hexagonal AgBaP [P6$_3$/mmc] was studied in DFT-r2SCAN, where its E$_{form}$ equals -0.89 eV per atom.
cubic BiCa$_3$Cl$_3$ [Pm-3m] was studied in r2SCAN+rVV10, where its E$_{form}$ equals -2.10 eV per atom.
orthorhombic bismuth tungsten oxide (Bi$_2$WO$_6$) [Fmm2] was studied in DFT-HSE06, where its E$_{form}$ equals -1.64 eV per atom. When Bi2WO6 (Pca21) is measured, the formation enthalpy is -1441 kJ/mol, or -1.659 eV/atom (oxide-melt solution calorimetry).
orthorhombic Ac$_2$O$_6$TeTh$_2$ [Cmcm] was studied in DFT-r2SCAN, where its E$_{form}$ equals -3.69 eV per atom.
Within DFT-r2SCAN, Li2Ca3PdPb3 [P-6m2] is found to have an E$_{form}$ of -0.62 eV per atom.
tetragonal AsBeNa [P4/nmm] was studied in DFT-HSE06, where its E$_{form}$ equals -0.47 eV per atom.
monoclinic BrINbSe$_2$ [Cm] was studied in r2SCAN+rVV10, where its E$_{form}$ equals -0.78 eV per atom.
LiSn2 [I41/amd] was studied in DFT-r2SCAN, where its E$_{form}$ equals -0.11 eV per atom.
Within DFT-r2SCAN, trigonal Ba$_3$Hf$_2$O$_9$Sb [P3m1] is found to have an E$_{form}$ of -3.16 eV per atom.
monoclinic B$_2$NaO$_6$Ta [Cm] was studied in DFT-HSE06, where its E$_{form}$ equals -2.61 eV per atom.
orthorhombic K$_2$Nb$_4$O$_{13}$Pb$_2$ [Amm2] was studied in DFT-r2SCAN, where its E$_{form}$ equals -2.54 eV per atom.
Within DFT-PBEsol, tetragonal CuLi$_3$Ru$_2$Si$_2$ [P-4m2] is found to have an E$_{form}$ of -0.41 eV per atom.
tetragonal Ba$_2$O$_6$TiZr [P4mm] was studied in DFT-HSE06, where its E$_{form}$ equals -3.32 eV per atom.
Within DFT-r2SCAN, CsRu2Sb2 [I4/mmm] is found to have an E$_{form}$ of -0.23 eV per atom.
Mg3POBr [R3m] was studied in DFT-r2SCAN, where its E$_{form}$ equals -1.51 eV per atom.
Within DFT-r2SCAN, cubic Ca$_3$NNi [Pm-3m] is found to have an E$_{form}$ of -0.36 eV per atom.